r²SCAN gives antifluorite Rb₂S (under 4 GPa) a calculated band gap of 2.69 eV.
HSE predicts that K₄H₃I (Pm3̄m) has a calculated band gap of 4.02 eV.
In the lab, unstrained AuGa2 (CaF2 type, Fm-3m) shows a band gap of 0 eV (a metal, no gap). GGA-PBEsol predicts that fluorite-type AuGa₂ ([001] axis strained uniaxially by -2.4%) has a calculated band gap of 0.00 eV.
Measurements on unstrained SnO2 (P42/mnm) find a band gap of 3.6 eV (bulk). PBE0 gives rutile SnO₂ (biaxially strained by -3% in the (001) plane) a calculated band gap of 3.80 eV.
GGA-PBEsol gives Al₃BN₂P₂ (P4̄m2) ([001] axis strained uniaxially by +2.4%) a calculated band gap of 0.00 eV.
HSE predicts that ordered In₀.₅Al₀.₅P₀.₇₅As₀.₂₅ (P3m1) has a calculated band gap of 2.17 eV.
Measurements on unstrained Ag (Fm-3m) find a band gap of 0 eV (a metal, no gap). AM05 gives Ag (Fm-3m) (+3% shear strain between [110] and [001]) a calculated band gap of 0.00 eV.
When CuGaO2 (delafossite) is measured, the optical gap is 3.6 eV (direct absorption edge). WC gives 2H delafossite CuGaO₂ a calculated band gap of 0.94 eV.
GGA-PBEsol gives LiBeP (P4/nmm) a calculated band gap of 1.06 eV.
Experiment gives AlP (sphalerite, F-43m) at ambient pressure a band gap of 2.5 eV (298 K). PBE0 gives B3 AlP (under 1.5 GPa) a calculated band gap of 2.97 eV.
Experiment gives TiRu (B2, Pm-3m) at ambient pressure a band gap of 0 eV (a metal, no gap). GGA-PBE predicts that B2 TiRu (under 6 GPa) has a calculated band gap of 0.00 eV.
Experiment gives CuCl (F-43m) a band gap of 3.39 eV (2 K). GW (G0W0@PBE) predicts that γ-CuCl has a calculated band gap of 1.53 eV.
GGA-PBE gives SrGaSiH (P3m1) a calculated band gap of 0.56 eV.
As measured, PbCl2 (orthorhombic, Pnma) has a band gap of 4.86 eV (5 K, from n=1 and n=2 excitons, assumed hydrogenic, exciton series). HSE06@PBE predicts that PbCl₂ (Fm3̄m) has a calculated band gap of 4.29 eV.
PBE0@PBE predicts that MgZnSSe (P3m1) (-0.5% biaxial strain in the (0001) plane) has a calculated band gap of 3.48 eV.
As measured, Mg2Ge (Fm-3m) has a band gap of 0.54 eV (polycrystal). MS2 predicts that antifluorite Mg2Ge (Fm-3m) has a calculated band gap of 0.25 eV.
Experiment gives unstrained NaCl (Fm-3m) a band gap of 8.97 eV. GW (G0W0@PBE) predicts that rock salt NaCl (Fm3̄m) (under biaxial strain of +1.5% in the (001) plane, other dimensions fixed) has a calculated band gap of 7.97 eV.
HSE predicts that Ta2NbN3 (R32) (+1.2% biaxial strain in the (0001) plane) has a calculated band gap of 0.00 eV.
GGA-PBE gives Al4SbP3 (P-43m) a calculated band gap of 0.58 eV.
GGA-PBE predicts that LiH (Fm3̄m) has a calculated band gap of 2.97 eV.
Experimentally, unstrained Ti (P63/mmc) has a band gap of 0 eV (a metal, no gap). GGA-PBEsol gives alpha-Ti (P6₃/mmc) (under biaxial strain of +3% in the (0001) plane, other dimensions fixed) a calculated band gap of 0.00 eV.
When AuSb2 (Pa-3) at ambient pressure is measured, the band gap is 0 eV (a metal, no gap). GGA-PBEsol predicts that AuSb₂ (Pa3̄) (under 4 GPa) has a calculated band gap of 0.00 eV.
GW (G0W0@PBEsol) predicts that KLiSe (P4/nmm) (biaxially strained by +1.5% in the (110) plane) has a calculated band gap of 4.06 eV.
AM05 gives B2 MgY ([110] axis strained uniaxially by +0.8%) a calculated band gap of 0.00 eV.